Simulation summary

| formula | space group | case | functional | remark | result | experimental value |
|---|---|---|---|---|---|---|
| Ba2CN2BrCl | Cm | - | SevenNet-0+D3(BJ) (machine-learned potential) | - | energy of formation -1.70 eV per atom | - |
| Hg2Mg2S3Se | R3m | -2% biaxial strain parallel to (11-20) | hybrid DFT (HSE06) | - | calculated smallest direct gap 1.091 eV; energy relative to the unstrained cell 5.454 meV/atom; mean in-plane stress, positive in tension -1.726 GPa | - |
| AlIn2BP4 | Amm2 | - | PET-OMAD-S (machine-learned potential) | - | volume 20.2 Å³ per atom | - |
| In3Ni2 | P-3m1 | +1% biaxial strain parallel to (11-20) | DFT (r2SCAN) | - | volume 17.8 Å³ per atom | unstrained In3Ni2 (P-3m1): volume = 17.65 Å³/atom (diffraction) |
| Al6ZrSc2 | P6/mmm | - | DFT-PBEsol | - | elastic constant C33 150.8 GPa; elastic constant C44 84.67 GPa; Poisson's ratio (Hill average) 0.203; longitudinal speed of sound in a polycrystal 7.388 km/s; transverse speed of sound in a polycrystal 4.513 km/s; elastic Debye temperature 567.9 K | - |
| Be4Te3Se | Amm2 | +3% biaxial strain in the (010) plane | DFT (r2SCAN) | without LO-TO splitting | top optical phonon 498 cm⁻¹ | - |
| NbKO3 | P4mm | uniaxially strained by -1% along [001] | SevenNet-l3i5 (machine-learned potential) | - | energy relative to the unstrained cell 0.372 meV/atom; uniaxial stress, positive in tension -0.906 GPa | - |
| beta-CuRbC2 | - | - | SG4 | - | calculated smallest direct gap 1.941 eV | - |
| MgRh5 | P-62m | - | DFT (r2SCAN) | without LO-TO splitting | top optical phonon 316 cm⁻¹ | - |
| BiCu2LaO2Se2 | P4mm | - | r2SCAN+D3(BJ) | doubtful | static permittivity 41.5 | - |
| AuSbAs2 | I-42d | - | WC | - | density of states within about 0.2 eV of the Fermi level 0.236 states/eV per atom | - |
| Zn2GeO4 | Pbam | - | DD-RSH-CAM | - | calculated band gap 5.07 eV | Zn2GeO4 (willemite, R-3): band gap = 4.6 eV |
| SiGe | P-4m2 | uniaxially strained by +3% along [100] | MACE-MPA-0 (machine-learned potential) | - | energy relative to the unstrained cell 6.870 meV/atom; uniaxial stress, positive in tension 3.317 GPa | - |
| PbSi4C | Imm2 | uniaxially strained by -3.6% along [010] | DFT-PBEsol | without LO-TO splitting | top optical phonon 638 cm⁻¹ | - |
| Cd5Se3Te2 | Imm2 | biaxially strained by +1.6% in the (010) plane, cell otherwise fixed | DFT-PBEsol | without LO-TO splitting | top optical phonon 180 cm⁻¹ | - |
| BiSbO4 | P1 | - | DFT-PBEsol | - | transverse speed of sound in a polycrystal 2.512 km/s; elastic Debye temperature 348.9 K | - |